Calculated properties

Q: What does PBEsol give for ferroelectric LiNbO3 (initial space group Cc)?
A: The average volume per atom is 10.5 Å³/atom.
In the lab, LiNbO3 (R3c) shows a volume of 10.62 Å³/atom (293 K, diffraction).

Task: estimate the PET-OMAD-S (machine-learned potential) result for tetragonal intermetallic Ti2CuAl (space group P4/mmm) ((001)-plane biaxial strain: -1%).
Answer: average volume per atom 14.7 Å³/atom

Task: estimate the PBE+D3(BJ) result for monoclinic NbS2Se6W3 (space group Cm) ((001)-plane biaxial strain: +1.6%).
Answer: average volume per atom 20.0 Å³/atom

Task: estimate the MACE-MPA-0 (machine-learned potential) result for monoclinic cobalt nickel silicide (Co3NiSi8) (space group C2/m).
Answer: average volume per atom 13.0 Å³/atom

Task: estimate the SevenNet-0 (machine-learned potential) result for Pt3Ag5 (space group Pm).
Answer: average volume per atom 16.9 Å³/atom

Task: estimate the PBE+D3(BJ) result for hexagonal N2SiZn (space group P-6m2).
Answer: average volume per atom 11.5 Å³/atom

Task: estimate the PET-MAD-S 1.6 (machine-learned potential) result for Ti2TaNbSi8 (space group Cm) (-0.5% uniaxial strain along [001]).
Answer: average volume per atom 14.3 Å³/atom

Task: estimate the MACE-MPA-0 (machine-learned potential) result for tetragonal potassium iodide (KI3) (space group I4/mmm).
Answer: average volume per atom 45.0 Å³/atom

Q: What does PBE give for orthorhombic intermetallic PdNi2 (space group Immm) (uniaxial [001] strain of +1.5%)?
A: The average volume per atom is 12.5 Å³/atom.

Task: estimate the PET-OMAD-S (machine-learned potential) result for InGa2Bi3 (space group I-4m2) (+2% biaxial strain in the (001) plane).
Answer: average volume per atom 34.2 Å³/atom

Q: What does PBE give for trigonal palladium platinum telluride (PdPtTe2) (space group P-3m1)?
A: The average volume per atom is 22.1 Å³/atom.

Q: What does MACE-MPA-0 (machine-learned potential) give for CaCd2As2 (space group P-3m1)?
A: The average volume per atom is 24.9 Å³/atom.
When it is measured, the volume is 23.99 Å³/atom (diffraction).